Ca3LaIn4 (R-3m) was studied in r2SCAN+rVV10, where its crystallographic density D_x equals 5.21 g/cc, its formation energy ΔE_cp relative to the most competing phases equals 9 meV/atom, its cohesive energy (E_coh) equals 3.28 eV atom⁻¹ and its total density of states (TDOS) at E_F equals 0.53 per eV per atom.
Within hybrid DFT (HSE06), BiSiTe3 (P-31m) is found to have a computed direct band gap of 1.26 eV. Experiment gives BiSiTe3 (R-3) a band gap of 0.25 eV (infrared absorption edge).
triclinic potassium gadolinium molybdate was studied in r2SCAN+U, where its formation energy per atom equals -2.52 eV atom⁻¹.
Within DFT (r2SCAN), Al2Co(111) surface (Fd-3m) (spin-unpolarized) is found to have a work function of 3.73 eV.
Within DFT (r2SCAN), Mn5SiC (Cmcm) is found to have a volume per atom of 11.2 Å^3/atom. As measured, Mn5SiC (Cmc21) has a volume of 11.16 Å³/atom (diffraction).
ottemannite tin sesquisulfide was studied in r2SCAN with the gap of HSE06, with independent particles, where its largest principal value of the long-wavelength refractive index n_∞ equals 3.14 and its oscillator energy in the single-oscillator model of refractive index dispersion equals 3.8 eV.
beta-As2Te3 (R-3m) was studied in r2SCAN+D4, where its crystallographic density D_x equals 6.20 g/cc and its formation energy ΔE_cp relative to the most competing phases equals 19 meV/atom. When As2Te3 (monoclinic, C2/m) is measured, the density is 6.25 g/cm³.
Heusler AlHfCo2 was studied in DFT (r2SCAN), where its shear modulus equals 109 GPa and its E-modulus equals 267 GPa.
Within DFT (r2SCAN), Mn2ErGe2 (I4/mmm) is found to have a bulk modulus B_0 of 87 GPa.
Nb3InO9(011) surface (P2_1/c) was studied in r2SCAN+rVV10, where its γ_surf equals 1.14 J/m2.
Within Boltzmann equation in r2SCAN, with Mg's mass set to 65.4, ZnCdMg2Se4 (I-42m) (temperature: 300, mass of: Mg, mass: 65.4) is found to have a r2SCAN Boltzmann-transport lattice thermal conductivity κ_lat at 300 K, averaged over x, y and z, with the mass of one element artificially changed of 7.63 W/m-K, a lattice thermal conductivity along the most conductive direction at 300 K (BTE, r2SCAN, atomic mass of one element changed) of 7.87 W/m-K, a lowest directional κ_L at 300 K (r2SCAN, phonon BTE, mass of one element altered) of 7.16 W/m-K, a ratio of κ_ph along the most conductive direction to that along the least conductive at 300 K with one element assigned a different mass (Boltzmann transport, r²SCAN meta-GGA) of 1.10, an isotopically pure average lattice thermal conductivity at 300 K (r2SCAN, BTE, one element's mass changed) of 7.85 W/m-K and a mean phonon Γ/ω at 300 K (r2SCAN BTE, atomic mass of one species altered) of 1.10 %.
Within HSEsol, Cd2MgO3 (P-3m1) is found to have a volume per atom of 11.5 Å^3/atom.
Pt3Al (P4/mbm) was studied in DFT (r2SCAN), where its magnetization M equals 0.00 μ_B/atom.
Within r2SCAN+rVV10, SnCdK2O4 (C2) is found to have a crystallographic density D_x of 4.52 g/cc, a formation energy ΔE_cp relative to the most competing phases of 68 meV/atom and a cohesive energy (E_coh) of 3.90 eV atom⁻¹.
Al2SeS2 (I4_1md) was studied in hybrid DFT (HSE06), where its computed direct band gap equals 4.00 eV.
Bi4O4Se3 (Amm2) was studied in DFT (r2SCAN), where its crystallographic density D_x equals 8.65 g/cc, its formation energy ΔE_cp relative to the most competing phases equals 49 meV/atom and its cohesive energy (E_coh) equals 3.46 eV atom⁻¹.